First-principles data

cubic Mg2Si, uniaxial strain ε = +1% along [111] by RPBE -> cell volume per atom 22 Å3/atom [experiment: unstrained Mg2Si (Fm-3m): volume 21.22 Å³/atom (diffraction)]
trigonal SiSn (space group P3m1) by PET-OMAD-S (machine-learned potential) -> elastic constant C44 24.28 GPa, polycrystalline Poisson's ratio ν (Hill average) 0.292, empirical-model Hv 4.181 GPa, polycrystalline P-wave velocity 4.559 km/s, transverse elastic wave velocity in the polycrystal 2.471 km/s, θ_D from elastic constants 274.1 K
hexagonal PtSn, pressurized to 4 GPa by GGA-PBEsol -> cell volume per atom 20 Å3/atom [experiment: PtSn (P63/mmc) at ambient pressure: volume 19.78 Å³/atom (diffraction)]
hexagonal close-packed Re, (0001)-plane biaxial strain: +1.2% by r²SCAN -> resistivity ρ at 300 K 20 μΩ-cm [experiment: unstrained Re (P63/mmc): resistivity 19.3 μΩ cm (293 K, handbook value)]
trigonal TaWGe (space group P3m1) by GGA-PBEsol -> direction-averaged resistivity scaling figure of merit (ρ_0λ) 13.36 10⁻¹⁶ Ω m², ρλ perpendicular to the c-axis 13.82 10⁻¹⁶ Ω m², ρ × λ parallel to the c axis 12.53 10⁻¹⁶ Ω m², polycrystalline Poisson's ratio ν (Hill average) 0.339, polycrystalline P-wave velocity 4.318 km/s, transverse elastic wave velocity in the polycrystal 2.131 km/s
L12 ScAl3 (space group Pm-3m) by GGA-PBEsol (remark: without LO-TO splitting) -> maximum zone-center phonon frequency (no LO-TO splitting) 338 cm^-1
AuIn2 (space group Fm-3m), at 8 GPa by GGA-PBE -> cell volume per atom 22 Å3/atom [experiment: AuIn2 (Fm-3m) at ambient pressure: volume 22.91 Å³/atom (diffraction)]
tetragonal In2GaN3 (space group I4/mmm), with the lattice vectors of Sc2GaN3 by GGA-PBE -> theoretical minimum vertical band gap 1.475 eV
alpha-AlF3 (space group R-3c) by GGA-PBEsol -> theoretical minimum vertical band gap 7.697 eV [experiment: band gap 11.0 eV (approximate value)]
CaF2-type CoSi2, pressurized to 4 GPa by GGA-PBE -> electronic DOS in a window of about ±0.2 eV centered on the Fermi energy 0.346 states/eV per atom, average v_F 7.348 10⁵ m/s
cubic CsZnCl3 (space group Pm-3m) by MACE-MPA-0+D3(BJ) (machine-learned potential) -> polycrystalline P-wave velocity 4.086 km/s, transverse elastic wave velocity in the polycrystal 2.233 km/s, θ_D from elastic constants 253.9 K
CuAu-ordered GaAlAs2 (space group P-4m2) by PBEsol on HSE06 bands with spin–orbit coupling -> electron mobility averaged over all directions at room temperature 1361 cm²/Vs, ab-plane electron mobility μ_e at room temperature 1313 cm²/Vs, μ_e,∥c (300 K) 1455 cm²/Vs, electron mobility μ_e in the loading direction at room temperature 1455 cm²/Vs, μ_n (⊥ stress, avg., 300 K) 1313 cm²/Vs, isotropically averaged hole mobility (T = 300 K) 223.9 cm²/Vs